crystal; space group; case; functional; remark; result; experimental value
hexagonal FeTe; P63/mmc; (10-10) surface, 10.7 Å film; DFT (PBE); -; "average nearest-neighbor distance 2.569 Å; vertical distance between the film's topmost and bottommost nuclei 9.573 Å; minimum nearest-neighbour distance 2.414 Å"; -
Na2SrCdSb2; Pmc21; neutral Cd vacancy, 24-atom cell; r2SCAN+rVV10; -; "calculated widest gap in the density of states around EF 0.696 eV; calculated E_gap (HOMO-LUMO) 0.000 eV"; -
ordered Si₁.₅Ge₀.₅C; No. 4; neutral germanium-on-silicon antisite (site 2 of 3), 24-atom cell; DFT (PBEsol); -; density of states within about 0.4 eV of the Fermi energy 0.177 states/eV per atom; -
B₃N₂P; No. 155; carbon dopant on a nitrogen site (site 2 of 2), 1 in 12; PBE+D3; doubtful: the moment doesn't fit the electron count, so bands are partly filled on this k-mesh; "net spin magnetisation per cell 0.556 μB; largest local magnetic moment (spin contribution) 0.224 μB"; -
Sn2GeSTe2; P3m1; (11-20) surface, 4.2 Å film; r2SCAN meta-GGA; doubtful: it includes the strain energy of another functional's geometry; surface energy γ 0.13 J/m2; -
ordered Sn₀.₅Ge₀.₅O₂; No. 31; neutral oxygen vacancy (next to 3 Sn), 24-atom cell; DFT (PBE); -; "mean outward relaxation of the nearest neighbours around the defect -0.014 Å; maximum change in position of a host atom 0.143 Å"; -
GaInO₃ II(101̄0) slab; -; 8.6 Å film; DFT (PBEsol); -; IP 6.17 eV; -
AgCd2AlTe4; Pmm2; neutral Te-on-Cd antisite, 32-atom cell, from the pure elements; DFT (PBEsol); -; formation energy 1.86 eV; -
TiOCl; Pmmn; -; MACE-MPA-0 (machine-learned potential); doubtful: it includes the strain energy of another functional's geometry; enthalpy of formation -2.42 eV atom⁻¹; formation enthalpy -184.2 kcal/mol, or -2.663 eV/atom (298 K)
ordered MoSe₁.₅Te₀.₅; No. 8; two-dimensional structure, 2 layers; DFT (PBE); doubtful; IP 4.53 eV; -
WVTiN₃; No. 38; -; PET-MAD-S 1.6 (machine-learned potential); without LO-TO splitting; highest phonon wavenumber at q = 0 (without LO–TO splitting) 631 cm⁻¹; -
ordered In₀.₈Ga₀.₂Sb; No. 160; -; PET-OMAD-S (machine-learned potential); without LO-TO splitting; highest phonon wavenumber at q = 0 (without LO–TO splitting) 201 cm⁻¹; -
aluminium selenide (Al₂Se₃); No. 9; (010) face, 6.7 Å film; DFT (PBEsol); -; calculated energy band gap 1.91 eV; bulk Al2Se3 (α, monoclinic, Cc): band gap 3.1 eV
tetragonal rutile vanadium dioxide; -; -; DFT (PBEsol); -; enthalpy of formation -2.37 eV atom⁻¹; formation enthalpy -713 kJ/mol, or -2.46 eV/atom (tetragonal)
PdCdLi₂; No. 225; neutral palladium-on-cadmium antisite, 32-atom cell; WC; -; density of states within about 0.4 eV of the Fermi energy 0.303 states/eV per atom; -
ordered Cd₀.₅Hg₀.₅Te(112̄0) slab; No. 156; 4.6 Å film; PET-OMat-S (machine-learned potential); -; surface energy γ 0.10 J/m2; -
AlIn₂ScO₆; No. 146; lead dopant on a scandium site, 1 in 4; r2SCAN meta-GGA; -; largest local magnetic moment (spin contribution) 0.241 μB; -
SnGeSi2O8; Pm; -; MACE-MPA-0+D3(BJ) (machine-learned potential); -; "Hill-averaged shear modulus GH 144.8 GPa; Hill Young's modulus EH 361.7 GPa; maximum zone-centre phonon frequency ω_max of the modelled cell 877.3 cm⁻¹; E_mix (ref. SnSiO₄ and GeSiO₄, both Pmn21) 15.48 meV per atom"; -
Bi3SbSe3Te3; Pm; sheet, 2 layers; DFT-LDA; doubtful; IP 5.50 eV; -
Sn3SSe5; P3m1; neutral Se vacancy (site 5 of 5), 36-atom cell; PBE0@PBE; -; "calculated widest gap in the density of states around EF 1.267 eV; calculated E_gap (HOMO-LUMO) 1.267 eV"; undoped Sn3SSe5 (alloy, P-3m1): optical gap 1.41 eV (300 K, piezoreflectance)
ordered Sn₀.₅Ge₀.₅(101̄0) slab; No. 186; 3.7 Å film, hydrogen-capped; rev-vdW-DF2; -; conduction band minimum below the vacuum level 3.68 eV; -
Mg3SbBi; P3m1; Li substituting for Mg (next to 3 Bi and 3 Sb), under -0.8% of biaxial strain in the (0001) plane, 1 in 18; DFT (PBEsol); -; calculated E_gap (HOMO-LUMO) 0.000 eV; -
BeZn2S3; P3m1; -; PET-MAD-S 1.6 (machine-learned potential); -; softest optical mode frequency at q = 0 (negative if unstable) 70.87 cm⁻¹; -
ordered Al₀.₇₅In₀.₂₅N; No. 221; titanium dopant on an indium site, 1 in 4; DFT (PBE); -; "net spin magnetisation per cell 0.989 μB; largest local magnetic moment (spin contribution) 0.711 μB"; -